Calculated properties

Compound; Space group; Case; Theory; Remark; Magnetic moment [μ_B/atom]; experimental value
BiVAl2O6; R3, no. 146; -; PBEsol; -; 0.2; -
MgVPBr; Pmm2, no. 25; -; r²SCAN; -; 0.7; -
FePtNi2; Pmma, no. 51; +1.2% [100] uniaxial strain; PBEsol; -; 1.2; -
La2RuMnO6; Fm-3m; -; PBE; -; 0.4; -
GaFeO3; R-3, no. 148; -; revTPSS; -; 0.0; GaFeO3 (orthorhombic Pc2_1n, Pna21): saturation moment per atom = 0.09 μB (ceramic, 5 K, vibrating sample magnetometry)
Fe2RuNi; R-3m, no. 166; -; PW91; -; 1.2; -
CoAlCu2; P4mm; on the lattice of CoNiCu2; vdW-DF-C09; -; 0.1; -
rutile-type cobalt(II) fluoride; -; at the lattice parameters of MnF2; PBE+U; -; 0.0; -
MnFePt2; Pmmm, no. 47; -; rSCAN; not the ground state; 2.1; -
Ca2PbMnO6; I4/m, no. 87; -; PBE; -; 0.3; -
VSnO4; Cmmm; -; PBE+U; -; 0.2; -
K2Co2Ta4O13; C2/m; -; r²SCAN; -; 0.3; -
CoFePdNi5; P4/mmm, no. 123; -; r2SCAN+rVV10; -; 1.2; -
MnZn4S5; P3m1, no. 156; ordered, space group P3m1, 10% unlike pairs; PBE+U; -; 0.5; -
TiTa2NbO8; Imm2; -; PBEsol; -; 0.1; -
L10 MnGa; P4/mmm; at 3 GPa; PBE; -; 1.2; -
LaNi2BO6; R32, no. 155; -; PBE; -; 0.2; -
ordered Ba0.75Sr0.25CoO3; Pm, no. 6; ferromagnetic; r²SCAN; -; 0.2; -
Ta4NiAs; P4/mcc; -; PBE; -; 0.0; -
goethite (HFeO2); Pnma; spins alternating (010) planes; WC; -; 0.0; -
Co6Ge2Si; P-6; on the lattice of Pt6Ge2Si; r²SCAN; -; 1.0; -
Nb2TiVS8; Cm; +3% biaxial strain in the (001) plane; r²SCAN; -; 0.2; -
MnGaS2I; P2/m; -; r²SCAN; -; 0.0; -
copper metasilicate; Ibam, no. 72; -; mBJ; -; 0.2; -
TaCo2; Fd-3m, no. 227; -; PBEsol; -; 0.2; -
Rb2MnFe3F10; P-1, no. 2; -; PBE+U; -; 0.1; -
layered lithium nickel oxide; R-3m, no. 166; -; HSE03; -; 0.2; -
HfTiV2Se8; Cmm2; -; revPBE; -; 0.2; -
TbRhSi3; I4mm, no. 107; -; PBEsol; -; 1.2; -
Fe5Ni3; Cmmm, no. 65; -; r²SCAN; -; 1.9; Fe0.625Ni0.375 (alloy): saturation moment per atom = 1.914 μB (2 K, mean moment, mainly fcc)
ZrNbTi2O8; C222, no. 21; +0.8% (010) biaxial strain; LDA; -; 0.0; -
europium telluride; Fm-3m, no. 225; +2% [111] uniaxial strain; PBEsol; -; 3.5; -